r²SCAN run on ordered Mg0.25Cd0.5Hg0.25Te [P-42m], at a pressure of 1 GPa finished: lowest zone-center optical phonon frequency (negative if imaginary) = 21.88 cm^-1
r²SCAN run on ordered Na1.5Li0.5SrO2 [Cm], (100) in-plane biaxial strain of -1% finished: distance from oxygen to the furthest atom in its first coordination sphere = 2.639 Å, perpendicular strain ε⊥ along the (100) normal = 0.903 %
TPSSh run on GeCO2Cl [C2/m] finished: calculated minimum vertical band gap = 3.549 eV
GGA-PBEsol run on CsRb3O4 [C2] finished: calculated band-gap energy = 2.07 eV
r²SCAN run on alpha-Ga4GeO8 finished: cell volume per atom = 10.8 A^3/atom [measured: volume 10.84 Å³/atom (diffraction)]
rev-vdW-DF2 run on MgZrPdAl [F-43m] finished: cell volume per atom = 17.8 A^3/atom
MS-B86bl run on TiNiGe [P-6m2] finished: cell volume per atom = 13.7 A^3/atom
HSE run on ordered Cd0.6Zn0.4Te [R3m], -1.5% [11-20] uniaxial strain finished: average lateral strain = 0.450 %
LDA run on Hg7Cu [Fmmm] finished: formation energy per atom = 0.08 eV atom⁻¹
r²SCAN run on Mg3Pd2In [P4/mmm] finished: formation energy per atom = -0.55 eV atom⁻¹
HSE run on GeS2 [P3121] finished: calculated band-gap energy = 3.06 eV [measured: GeS2 (phase not stated): band gap 3.4 eV]
r²SCAN run on CuAl4GaO8 [R3m] finished: formation energy per atom = -2.68 eV atom⁻¹
HSE06+D3 run on TiTeHI [R3m] finished: calculated minimum vertical band gap = 2.087 eV
SevenNet-0 (machine-learned potential) run on thallium mononitrate (TlNO3) [R3m] finished: Hill shear modulus = 4.53 GPa, VRH Young's modulus = 12.40 GPa, elastic constant C11 = 35.02 GPa, elastic constant C12 = 21.64 GPa, elastic constant C13 = 11.64 GPa, elastic constant C33 = 12.53 GPa
HSE run on TaNbVN3 [P3] (remark: doubtful: it includes the strain energy of another functional's geometry) finished: formation energy per atom = -1.17 eV atom⁻¹
HISS run on Ta3Ni [Pm-3n] finished: cell volume per atom = 16.2 A^3/atom